crystal, space group, system, functional, theoretical energy band gap [eV], experiment
Ge3Si3N8, Cc, (010)-plane biaxial strain: +3%, HSE06@PBE, 4.23, -
cadmium zinc sulfide Cd5Zn3S8, Cm, -, DFT-PBE, 1.22, -
SnGeSb4Te8, -, "two-dimensional (2D) nanosheet, under an in-plane biaxial strain of +4%", DFT-HSE06, 0.47, -
AgNiAsCl, R3m, at 10 GPa, DFT-PBEsol, 0.00, -
4H-GeC, P63mc, (0001)-plane biaxial strain: +1%, GW (G₀W₀@PBE), 2.77, -
In2TeSe, Cm, -, HSE06@PBE, 0.69, -
CdGeI6, -, "two-dimensional (2D) nanosheet, under an in-plane biaxial strain of -0.8%", DFT-PBEsol, 0.35, -
mercury tin sulfide HgSnS2, P-6m2, -, B3LYP, 1.10, -
tetragonal BiOBr, -, "+1.5% strain along the [100] axis, no transverse cell relaxation", DFT (LDA), 1.98, unstrained BiOBr (P4/nmm): band gap = 2.92 eV (experimental value quoted from Springer Materials)
barium strontium tantalum oxide Ba3SrTa2O9, P-3m1, "(11-20) biaxial strain, ε_∥ = +1.6%, ε_⊥ = 0", DFT-r2SCAN, 4.02, -
orthorhombic CaCl2, Pnnm, -, r²SCAN+D3(BJ)-ATM, 6.07, "band gap = 10.5 eV (single crystal, XPS and quantum yield)"
Mo2S3Se, P3m1, -, PBE0@PBE, 1.82, "Mo2S3Se (alloy, P63/mmc): optical gap = 1.79 eV (1 layer, photoluminescence)"
Sb2Te3, -, "two-dimensional (2D) nanosheet, under an in-plane biaxial strain of -0.5%", HSE06@PBE, 1.01, -
hafnium vanadium sulfide HfVS4, P-3m1, (0001)-plane biaxial strain: -1.2%, rev-vdW-DF2, 0.00, -
HfZrO4, Pc, -, HSE06@PBE, 5.69, -
hexagonal ReB2, P63/mmc, -, PBEsol+SOC, 0.00, -